Computed values

Sb substituting for Sn (site 2 of 4) in ZrMn6AlSn5 in P-6m2 (20% Sb) was studied in DFT-PBEsol, where its lattice constant a equals 5.266 Å, its lattice constant c equals 8.728 Å, its mean distance from the doped site to its 6 nearest neighbours equals 2.615 Å and its change in volume per atom equals -0.048 %. Within r2SCAN+rVV10, Te-site I (I$_{Te}$) in Mo$_{2}$SSe$_{2}$Te in P3m1, #156 (1/4 substitution) is found to have a lattice constant a of 3.325 Å, a lattice constant c of 13.14 Å, a mean distance from the doped site to its 3 nearest neighbours of 2.762 Å and a change in volume per atom of -0.502 %. Within DFT-PBEsol, Mn6Co6WGe5 in P-62m (middle pair) is found to have a lattice constant a of 6.983 Å, a lattice constant c of 9.980 Å and a shortest distance between the two W atoms of 4.032 Å. O-site C (C$_{O}$) (site 1 of 4) in Nb$_{7}$BaO$_{9}$ in P4/mmm, #123 (1/18 substitution) was studied in DFT-r2SCAN, where its lattice constant a equals 4.205 Å, its lattice constant c equals 12.57 Å, its mean distance from the doped site to its 2 nearest neighbours equals 1.996 Å and its change in volume per atom equals 1.175 %. Within DFT-r2SCAN, W-site Bi (Bi$_{W}$) in Fe$_{4}$MnW in F-43m, #216 (1/4 substitution) is found to have a lattice constant a of 6.786 Å, a mean distance from the doped site to its 16 nearest neighbours of 2.900 Å and a change in volume per atom of 3.262 %. Mn$_{2}$CaO$_{8}$ in P-3m1, #164 was studied in r2SCAN+D3(BJ), where its lattice constant a equals 6.020 Å, its lattice constant c equals 4.998 Å, its density equals 2.942 g/cm³, its mean distance to the nearest neighbour equals 1.655 Å and its mean distance from Mn to its 4 nearest neighbours equals 1.592 Å. Within DFT-r2SCAN, Ni$_{3}$CoZr$_{4}$ in Pmm2, #25 is found to have a lattice constant a of 3.248 Å, a lattice constant b of 4.052 Å and a lattice constant c of 9.958 Å. Cl substituting for S (next to 4 Bi) in SrBi2S4 in Cmcm (1 in 16) was studied in DFT-r2SCAN (remark: doubtful: the cell's symmetry or starting geometry may have kept it from a lower structure), where its lattice constant a equals 4.144 Å, its lattice constant b equals 13.22 Å, its lattice constant c equals 13.69 Å, its mean distance from the doped site to its 4 nearest neighbours equals 3.013 Å and its change in volume per atom equals 1.599 %. H$_{2}$InPO$_{5}$ in P-1, #2 was studied in DFT-HSE06, where its lattice constant a equals 5.505 Å, its lattice constant b equals 5.522 Å, its lattice constant c equals 6.606 Å, its density equals 4.003 g/cm³, its mean distance to the nearest neighbour equals 1.408 Å and its shortest distance between two atoms equals 0.980 Å. In the lab, it shows a = 5.434, c = 6.545 Å (single crystal, single-crystal X-ray diffraction, on the paper's own axes) and a density of 4.088 g/cm³ (triclinic, calculated from X-ray cell). Within DFT-r2SCAN, Sn-site Sb (Sb$_{Sn}$) in SnAu$_{6}$Pd in P-6m2, #187 (1/6 substitution) is found to have a lattice constant a of 5.832 Å, a lattice constant c of 4.839 Å, a mean distance from the doped site to its 12 nearest neighbours of 2.953 Å and a change in volume per atom of 0.221 %. AlMn$_{3}$V$_{2}$ in P4/mmm, #123 was studied in DFT-r2SCAN (remark: doubtful), where its lattice constant a equals 3.041 Å, its lattice constant c equals 8.882 Å, its density equals 5.936 g/cm³, its mean distance to the nearest neighbour equals 2.587 Å and its shortest distance between two atoms equals 2.563 Å. CuNa$_{5}$O$_{2}$S in P4/mmm, #123 was studied in DFT-r2SCAN, where its lattice constant a equals 4.511 Å and its lattice constant c equals 8.107 Å. In experiments on CuNa5O2S (P4/mmm), a = 4.55, c = 8.192 Å (diffraction). In-site Sn (Sn$_{In}$) in InBa$_{3}$Se$_{4}$Cl in I4/mcm, #140 (1/4 substitution) was studied in DFT-r2SCAN, where its lattice constant a equals 8.609 Å, its lattice constant c equals 15.31 Å, its mean distance from the doped site to its 4 nearest neighbours equals 2.635 Å and its change in volume per atom equals 0.747 %. rhombohedral CuScO$_{2}$ was studied in DFT-HSE06, where its lattice constant a equals 3.223 Å and its lattice constant c equals 17.05 Å. In the lab, CuScO2 (R-3m) shows a = 3.22, c = 17.099 Å (delafossite). Ru-site Cu (Cu$_{Ru}$) in Ni$_{2}$CoRu in P-6m2, #187 (11.1% Cu doping) was studied in DFT-PBEsol, where its lattice constant a equals 2.537 Å, its lattice constant c equals 8.077 Å, its mean distance from the doped site to its 12 nearest neighbours equals 2.538 Å and its change in volume per atom equals -0.695 %. Within DFT-r2SCAN, Si substituting for As in MgNi2AsO6 in R3 (1 in 4) is found to have a lattice constant a of 4.891 Å, a lattice constant c of 13.53 Å, a mean distance from the doped site to its 6 nearest neighbours of 1.798 Å and a change in volume per atom of -1.520 %.